Calculated properties

[r²SCAN+U] TcTi2La4O12 in R-3: theoretical least direct gap = 1.88 eV
[DFT-r2SCAN] ZnRhYSi in Cmcm: net magnetic moment = 0.00 μB per atom
[r²SCAN+U] FeCuY2O5 in Pnma: bulk modulus = 140 GPa
[DFT-r2SCAN] Sr3Al5P in P21/m: net magnetic moment = 0.00 μB per atom
[r²SCAN+rVV10] CuBiSe2 in P3m1: shear modulus = 24 GPa, Young's modulus = 64 GPa
[G0W0 from HSE06] Na6Cd2O8 in P3m1: least direct gap by G0W0 from HSE06 = 2.89 eV, excess of the least direct gap over the band gap by G0W0 from HSE06 = 0.00 eV
[r²SCAN+U] InFeZnO4 in P2/m: largest atomic moment = 3.84 μB, magnetisation = 0.00 T, lead of parallel spins over the best other order = -114 meV per magnetic atom
[r²SCAN+U+rVV10] SnCo2NiO6 in R3: formation energy = -1.38 eV per atom
[DFT-r2SCAN] LiMnP in R-3m: net magnetic moment = 0.00 μB per atom
[r²SCAN+rVV10] WInBiSe5 in P3: density = 7.36 g/cm³, energy above competing phases = 44 meV/atom, cohesive energy = 3.92 eV/atom
[DFT-r2SCAN] Sr4Ni2O7 in C2/m (remark: the magnetic order is undecided): net magnetic moment = 0.16 μB per atom
[r²SCAN+U] Sr3MnO5 in P4/mmm: largest atomic moment = 2.50 μB, magnetisation = 0.00 T, lead of parallel spins over the best other order = -73 meV per magnetic atom
[DFT-r2SCAN] Ge3SiTe5 in P2_1/c: volume = 31.8 Å³ per atom
[r²SCAN+U+rVV10] TiO6N2 in P-1: volume = 12.4 Å³ per atom
[DFT-r2SCAN] SrRu2SiBi2 in P-1: formation energy = -0.48 eV per atom
[DFT-r2SCAN] silver niobium oxide in Fd-3m: volume = 14.1 Å³ per atom [experiment: AgNbO3 (Pbcm): volume = 12.15 Å³/atom (292 K, diffraction)]
[r²SCAN+U] VYNaO4 in P-42_1m: formation energy = -2.96 eV per atom
[DFT-r2SCAN] strontium carbonate in Cmcm: density = 2.86 g/cm³, energy above competing phases = 138 meV/atom, cohesive energy = 5.91 eV/atom [experiment: SrCO3 (strontianite, Pnma): density = 3.78 g/cm³ (given as specific gravity)]
[r²SCAN+U] V3Al5Be4O16 in Pm: bulk modulus = 227 GPa
[DFT-r2SCAN] CrTi3C in P2_1/m: density = 4.92 g/cm³, energy above competing phases = 41 meV/atom, cohesive energy = 5.44 eV/atom, states at Fermi level = 0.69 per eV per atom
[DFT-r2SCAN] Mo7C2 in Pmma, spin-paired calculation: theoretical band gap = 0.00 eV
[r²SCAN+rVV10] SrFe2O3(OH)2·9H2O in P-1: bulk modulus = 26 GPa
[DFT-r2SCAN] Al2Fe in Fddd, spin-paired calculation: bulk modulus = 162 GPa
[r²SCAN+rVV10] Fe8NbZr2Sc(10-11) in P3m1: surface energy = 2.68 J/m²